Simulation summary

(100)-oriented monoclinic FePdAs2Se2 surface in P2_1, 5.8 Å thick film
functional: DFT (PBEsol)
remark: doubtful
ionization energy: 4.63 eV

monoclinic InGaO3 in C2/m, (100) surface, 12.7 Å film
functional: PBE+D3(BJ)
ionization energy: 6.76 eV

(11-20)-oriented rhombohedral InGaAsBi surface in R3m, 4.4 Å thick film
functional: r2SCAN meta-GGA
ionization energy: 4.87 eV

ZnCl2 in Pna21, (100) surface, 6.4 Å film
functional: RPBE
ionization energy: 7.30 eV

(001)-oriented monoclinic GeSiO4 surface in P2_1, 14.3 Å thick film
functional: DFT (PBE)
ionization energy: 8.07 eV

3R-WS2, ultrathin sheet, 2-layer stack
functional: PBE+D3(BJ)
remark: doubtful
ionization energy: 5.18 eV
experiment: WS2 (R3m): ionisation energy = 5.74 eV (film, 1 layer)

PbI2 in P63mc, sheet, 2 layers
functional: PBE+D3(BJ)
ionization energy: 6.25 eV

(11-20)-oriented trigonal CsRbSnF6 surface in P3m1, 12.4 Å thick film
functional: HSE06 hybrid DFT
ionization energy: 9.71 eV

chalcopyrite AgInSe2 in I-42d, (110) surface, 8.8 Å film
functional: HSEsol
ionization energy: 6.30 eV

Ca2NCl in R-3m, (11-20) surface, 7.2 Å film
functional: r²SCAN+D3(BJ)-ATM
ionization energy: 2.92 eV

TiSn2S6 in C2/m, sheet, 1 layer
functional: PBE+D3(BJ)
ionization energy: 6.39 eV

PbZrBr6 in P312, sheet, 2 layers
functional: rev-vdW-DF2
ionization energy: 7.06 eV